chalcopyrite copper aluminum selenide; GW (G0W0@r2SCAN); calculated band gap: 2.48 eV [expt.: band gap 2.67 eV (direct)]
CdSn0.5Ge0.5As2 in I-42d, random alloy; DFT-HSE06; calculated band gap: 0.35 eV
Fe3(AsO4)2(O2)4 in P-1; DFT-HSE06; calculated band gap: 1.12 eV
CuGaCl4 in P-42c; GW (G0W0@r2SCAN); calculated band gap: 4.53 eV
CuAl0.75Fe0.25S2 in I-42d, random alloy; DFT-HSE06; calculated band gap: 1.75 eV
Ce2H2BrCl3 in P3m1; DFT-HSE06; calculated band gap: 4.12 eV
Tl2Hg2NiCl8 in C2/m; r2SCAN+U+rVV10; calculated band gap: 2.53 eV
Mg0.754Sn0.246O in Fm-3m, random alloy; DFT-HSE06 (remark: The cell didn't keep the structure that is given, since its atoms moved up to 1.7 Å from their sites and it was strained by 6%, so its values are those of a distorted form); calculated band gap: 1.26 eV
Ag2GeS3 in Cmc2_1, on the r2SCAN structure; G0W0@r2SCAN; calculated band gap: 1.89 eV [expt.: band gap 1.98 eV (optical absorption edge)]
Rb2Cu2TiS4 in P4_2/mcm, on the r2SCAN structure; G0W0@r2SCAN; calculated band gap: 2.98 eV [expt.: band gap 2.19 eV (optical absorption)]
NiCo3Cr8S16 in Pmm2; DFT-r2SCAN; calculated band gap: 0.31 eV
AgGaSeS in I2_12_12_1; GW (G0W0@r2SCAN); calculated band gap: 2.14 eV [expt.: AgGaSeS (alloy, I-42d): band gap 2.33 eV (nanostructure, UV-vis absorption edge extrapolation)]
pyrite-type ruthenium ditelluride; GW (G0W0@HSE06); calculated band gap: 0.71 eV [expt.: band gap 0.39 eV (single crystal, optical absorption)]
AgInTe2 in I-42d, on the r2SCAN+rVV10 structure; evGW0; calculated band gap: 1.20 eV [expt.: band gap 1.04 eV]
BaAgF6 in R-3m; DFT-HSE06; calculated band gap: 0.93 eV
Cs2InF6 in P6_3mc; DFT-HSE06; calculated band gap: 0.44 eV
LaCe2O4I in P4/mmm; DFT-HSE06; calculated band gap: 1.90 eV
Cs2TlF6 in Fm-3m; DFT-HSE06; calculated band gap: 0.37 eV
Bi2ZnRhO6 in R3; DFT-HSE06; calculated band gap: 0.37 eV
Rb8Br4Cl3 in C2/m; DFT-HSE06; calculated band gap: 0.67 eV
Sr2ZnWO6 in I4/m; GW (G0W0@r2SCAN); calculated band gap: 5.07 eV
Na2Ca3BiO6 in C2/m; DFT-HSE06; calculated band gap: 1.10 eV
LuAlO3 (lutetium orthoaluminate) in Pnma; GW (G0W0@r2SCAN); calculated band gap: 8.69 eV
skutterudite cobalt triarsenide in Im-3, on the r2SCAN structure; G0W0@r2SCAN; calculated band gap: 0.34 eV [expt.: band gap 0.25 eV (skutterudite, approximate)]
Ba3Ru2O9 in R-3c; DFT-HSE06; calculated band gap: 1.04 eV
SrLa3MgAlO8 in Amm2; GW (G0W0@r2SCAN); calculated band gap: 4.76 eV
karrooite (magnesium dititanate), on the r2SCAN structure; G0W0@HSE06; calculated band gap: 5.18 eV [expt.: band gap 3.6 eV (298 K)]
Sr2Ti2O5 in Pbam; DFT-HSE06; calculated band gap: 0.67 eV
Cs2Hg2NiBr8 in C2/m; r2SCAN+U+rVV10; calculated band gap: 2.12 eV
K3Li2ScF9 in P-3m1; DFT-HSE06; calculated band gap: 0.25 eV
Cu2ZnGeTe3S in Cm; GW (G0W0@HSE06); calculated band gap: 0.78 eV
orthorhombic calcium titanium trioxide in Pnma; GW (G0W0@r2SCAN); calculated band gap: 4.04 eV [expt.: band gap 3.4 eV]